First-principles data

We ran GAM on Fe₃GaC₂ in P6₃/mmc and found that its average volume per atom is 9.9 Å^3/atom. We ran HSE06+D3 on C2H6N10S2 in P-1 and found that its average volume per atom is 10.7 Å^3/atom. We ran PBEsol on Ba₂PtCoSb₂ in P6̄m2 and found that its average volume per atom is 28.1 Å^3/atom. When Fe₃Zn in R3̄m (spins alternating (11-20) planes) is calculated with r2SCAN, the average volume per atom is 12.2 Å^3/atom. When Sc₃PtAu₂ in P4/mmm is calculated with PBEsol, the average volume per atom is 18.4 Å^3/atom. We ran SevenNet-l3i5 (machine-learned potential) on Co₂Cu₂In₂BiSb in P1 (P1 order with 67% unlike pairs) and found that its average volume per atom is 17.8 Å^3/atom. When WAl₅ in R32 (-1% biaxial strain in the (10-10) plane) is calculated with PBEsol, the average volume per atom is 14.9 Å^3/atom. We ran PBEsol on cadmium selenide in P6₃/mmc and found that its average volume per atom is 22.5 Å^3/atom. In experiments on CdSe (P63mc), the volume is 28.05 Å³/atom (diffraction). When Si₈Ge₃C₃Sn₂ in Pm (at 1.5 GPa) is calculated with r2SCAN, the average volume per atom is 17.7 Å^3/atom. When AgAlSeSO₈ in Cm is calculated with r2SCAN, the average volume per atom is 12.4 Å^3/atom. When Sc₅Cu₄Al in P4/mmm (+3% uniaxial strain along [100]) is calculated with PET-OMat-S (machine-learned potential), the average volume per atom is 17.8 Å^3/atom. When VCu₃ in Fm3̄m is calculated with r2SCAN, the average volume per atom is 11.9 Å^3/atom. We ran PBEsol on Co₃Al₂ in P4/mmm and found that its average volume per atom is 11.1 Å^3/atom. When Sr₂MgGeN in P2₁/m is calculated with PBEsol, the average volume per atom is 23.2 Å^3/atom. We ran PET-OMat-S (machine-learned potential) on Nb₄ReMo in Cmmm and found that its average volume per atom is 17.2 Å^3/atom. When ordered HgS₀.₂₅Se₀.₇₅ in P3m1 is calculated with PET-OMat-S (machine-learned potential), the average volume per atom is 29.9 Å^3/atom. When A15 V₃Pd (+1% uniaxial strain along [111]) is calculated with PET-OMAD-S (machine-learned potential), the average volume per atom is 13.4 Å^3/atom. Experiment gives unstrained V3Pd (Pm-3n) a volume of 13.96 Å³/atom (diffraction). We ran PBEsol on Ir₇Hg in Fm3̄m (-1% biaxial strain in the (111) plane) and found that its average volume per atom is 14.5 Å^3/atom. We ran HSE06 on Cd₄ZnSe₃STe in C2 (Imm2 order with 20% unlike pairs) and found that its average volume per atom is 28.2 Å^3/atom. When Fe2Pd3Ni3 in Pmmm is calculated with MACE-MPA-0 (machine-learned potential), the average volume per atom is 13.1 Å^3/atom. We ran PBEsol on Ru₃Ni in P6₃/mmc (at 8 GPa) and found that its average volume per atom is 12.3 Å^3/atom. We ran PBEsol on Ag2GeS3 in Cmc21 (+1.6% biaxial strain in the (100) plane) and found that its average volume per atom is 21.8 Å^3/atom. In experiments on unstrained Ag2GeS3 (Cmc21), the volume is 22.06 Å³/atom (diffraction). When Na₂H₁₁PO₈ in Pmn2₁ (-1.5% uniaxial strain along [100]) is calculated with r2SCAN+D3(BJ), the average volume per atom is 9.2 Å^3/atom. As measured, unstrained Na2H11PO8 (Pmn21) has a volume of 9.72 Å³/atom (diffraction). When TiMnAg₆ in P4/mmm is calculated with PBEsol, the average volume per atom is 16.6 Å^3/atom.